According to r²SCAN, NiAl2 [Fm-3m] has a volumetric mass density of 4.17 g/cm³, a cohesive energy (E_coh) of 4.39 eV/atom and a DOS at EF of 0.415 per eV per atom.
At the r²SCAN level, post-perovskite CaIrO3 (remark: the magnetic order is undecided) shows a net spin moment of 0.00 μ_B/atom. Measurements on it find a saturation moment per atom of 0.008 μB (polycrystal, 5 K, SQUID magnetometry).
At the r²SCAN level, Ge2Sb2O9 [C2/c] shows a bulk modulus B0 of 183 GPa.
According to r²SCAN, an Ag_i center in LaLu3Cr6O24 [C2, No. 5] has a volume occupied by a single inserted Ag atom of 3.0 Å³ and a ΔM_tot of the cell on adding one Ag atom of 0.83 Bohr magnetons.
According to r²SCAN, CaTa2O6 [Amm2, No. 38] has a modulus of rigidity of 87.3 GPa and an E of 229 GPa.
At the r2SCAN+U level, Ba16AcCu7TaTe7O48 [P4/m] shows a net spin moment of 0.00 μ_B/atom.
At the RPBE level, the (0 0 1) TiTa2Nb2Ni14Te surface [P-4m2, No. 115] shows a DFT-RPBE adsorption energy E_ads of H of -0.02 eV, a DFT-RPBE adsorption energy E_ads of S of 1.13 eV and a RPBE adsorption energy of H relative to that of S of -1.16 eV.
According to r2SCAN+rVV10, Cu3Ga [P63/mmc, No. 194] has a net spin moment of 0.00 μ_B/atom.
At the r²SCAN level, the (0 1 0) Ac5InAs4 surface [Cmcm, No. 63] shows an adsorption energy of intact H2 (r²SCAN) of -0.11 eV.
At the r²SCAN level, Mg2FeIr5B2 [P4/mbm] shows a mean atomic volume of 12.8 Å³ per atom.
At the HSE06 level, Cs6Ta5NbBrF35 [P1, No. 1] shows a calculated band gap with SOC of 4.41 eV.
According to r2SCAN+U+rVV10, the (001) surface of Cu7Al2O10 [P-1] has an E_surf of 0.98 J m-2.
According to HSE06, Mg2PdF6 [P42/mnm, No. 136] has a calculated lowest direct bandgap of 4.25 eV.
According to HSE06, langasite-type Sr3Al3TaSi2O14 (remark: without LO-TO splitting) has a highest optical phonon frequency at Γ of 1008 cm^-1.
At the a learned potential, on a structure that the potential relaxed and DFT didn't level, TaNi5Te2 [I4/mmm, No. 139] shows a MLIP-relaxed volume (no DFT relaxation) of 16.28 Å³ per atom, a MLIP formation energy (MLIP-relaxed structure, no DFT relaxation) of -0.209 eV/atom and a machine-learned force field energy above the hull of competing phases (MLFF-optimised geometry, not optimised by DFT) of 97 meV atom⁻¹.
According to r²SCAN, a V_In⁰ center in Heusler NdAg2In (In-rich regime) has a formation enthalpy of 2.63 eV.
At the r²SCAN level, RuTaO4 [C2/m] (no spin) shows an E_form of -2.12 eV/atom.
At the r²SCAN level, Ta3GaGe5 [C2] shows a mean atomic volume of 16.0 Å³ per atom.
At the r2SCAN+rVV10 level, Pd3CuAs8 [R-3, No. 148] shows an E_form of -0.24 eV/atom.
At the r²SCAN level, the (10-10) ZnScZr2N2 surface [P63/mmc, No. 194] shows an E_surf of 1.39 J m-2.
According to r²SCAN, the (100) surface of rock-salt ErSb [Fm-3m] has a work function of 4.12 eV.
At the r2SCAN+rVV10 level, the (1 1 0) In2SnSe surface [I-42d, No. 122] shows an E_vac − E_VBM of 4.73 eV.
According to r2SCAN+rVV10, ZnI2 [Fdd2, No. 43] has a mean atomic volume of 40.9 Å³ per atom.
At the r2SCAN+rVV10 level, Ni3CrO4(SO4)2 [P-1, No. 2] shows a mean atomic volume of 10.7 Å³ per atom.
According to r²SCAN, the (0 0 1) MgHf3N4 surface [I4/mmm, No. 139] has an E_surf of 1.57 J m-2.
At the r²SCAN level, interstitial H in La3Pd4Sb4 [Immm] shows a binding energy of a single interstitial H atom of 0.41 eV, a volume occupied by a single inserted H atom of 0.8 Å³ and a ΔM_tot of the cell on adding one H atom of 0.00 Bohr magnetons.
According to r2SCAN+rVV10, Sr3BiN [Pm-3m] has a modulus of rigidity of 42 GPa and an E of 97 GPa.
At the r²SCAN level, Y2NH3 [I-42d, No. 122] shows a bulk modulus B0 of 85 GPa.
At the r2SCAN+rVV10 level, LiZn8GaSe2S8 [P21] shows a mean atomic volume of 20.0 Å³ per atom.
At the r2SCAN+rVV10 level, the (1 0 2) CdBeSe2 surface [I-42d, No. 122] shows an E_vac − E_VBM of 6.13 eV.
At the r²SCAN level, TiNbB2 [Cmcm] shows a mean atomic volume of 11.0 Å³ per atom.
According to r²SCAN, the (1 2 1) AgAu4 surface [I4/m, No. 87] has an E_surf of 0.88 J m-2.